Simulation summary

Calculations on Zr2PbBaO6 in P4/mmm (biaxially strained by +1% in the (001) plane) with LDA yield a cell volume per atom of 14.3 Å³/atom.
With PBEsol, we obtain for CoPt2CrO4 in P-1 (biaxially strained by +2.4% in the (010) plane) a cell volume per atom of 10.7 Å³/atom.
With GFN1-xTB (tight binding), we obtain for Ge in Ia-3 (at 2.5 GPa) a cell volume per atom of 21.8 Å³/atom. As measured, Ge (Fd-3m) at ambient pressure has a volume of 22.64 Å³/atom (298 K, diffraction).
Calculations on InB3As4 in P-43m with RPBE+D3 yield a cell volume per atom of 17.4 Å³/atom.
Calculations on MoNbO5 in I4mm with PBEsol yield a cell volume per atom of 18.1 Å³/atom.
With PET-OMat-S (machine-learned potential), we obtain for CaB2SnO6 in R-3 (at p = 3 GPa) a cell volume per atom of 11.1 Å³/atom. As measured, CaB2SnO6 (R-3) at ambient pressure has a volume of 10.96 Å³/atom (diffraction).
Calculations on NiPt3GeSi3 in Pm (at p = 4 GPa) with PET-OMat-S (machine-learned potential) yield a cell volume per atom of 14.6 Å³/atom.
Calculations on AlScYN3 in Pm with PBE yield a cell volume per atom of 11.8 Å³/atom.